Simulation summary

According to PET-OMAD-S (machine-learned potential), GeSi7 (space group Pm, monoclinic) has an atomic volume of 20.3 Å3/atom.
At the PBEsol level, antiperovskite Ca3PbO (space group Pm-3m, cubic) (+1% uniaxial strain along [110]) shows an atomic volume of 22.2 Å3/atom. Experimentally, unstrained Ca3PbO (Pm-3m) has a volume of 22.77 Å³/atom (diffraction).
According to r2SCAN, Ta2NbPO10 (space group Pmm2) has an atomic volume of 11.4 Å3/atom.
According to PBE+D3(BJ), Sb8Te3Se9 (space group Pm, monoclinic) (+1% uniaxial strain along [010]) has an atomic volume of 27.7 Å3/atom.
At the r2SCAN level, ZrTiV2Co4Si4 (space group Pm, monoclinic) (-1% biaxial strain in the (001) plane) shows an atomic volume of 12.6 Å3/atom.
At the PBE level, W2MoO9 (space group Cmmm) shows an atomic volume of 15.3 Å3/atom.
At the PET-OMat-S (machine-learned potential) level, Cs2NaBiI6 (space group P4/mmm) (P4/mmm order with 33% unlike pairs) shows an atomic volume of 51.1 Å3/atom.
According to GFN1-xTB (tight binding), MoRu9 (space group P-6m2, hexagonal) (-0.5% biaxial strain in the (0001) plane) has an atomic volume of 14.4 Å3/atom.
According to PET-OMat-S (machine-learned potential), HfTaSi3Ge (space group Cm, monoclinic) has an atomic volume of 16.1 Å3/atom.
According to r2SCAN, PbCaFeBiO6 (space group F-43m, cubic) (remark: doubtful) has an atomic volume of 13.2 Å3/atom.
At the PBE level, Zr6PtGa2 (space group P-62m, hexagonal) shows an atomic volume of 20.7 Å3/atom.
At the PBEsol level, HfRe2 (space group P63/mmc, hexagonal) (-0.75% biaxial strain in the (0001) plane) shows an atomic volume of 16.7 Å3/atom.
At the rev-vdW-DF2 level, CuBiNCl (space group R3m, rhombohedral) shows an atomic volume of 17.7 Å3/atom.
According to PBE, RhCoAu2 (space group C2/m, monoclinic) has an atomic volume of 15.7 Å3/atom.
According to r2SCAN, PbTiO2Te (space group P4/mmm, tetragonal) has an atomic volume of 18.6 Å3/atom.
According to r2SCAN, HfTi6N7 (space group C2/m) (-0.8% uniaxial strain along [001]) has an atomic volume of 9.8 Å3/atom.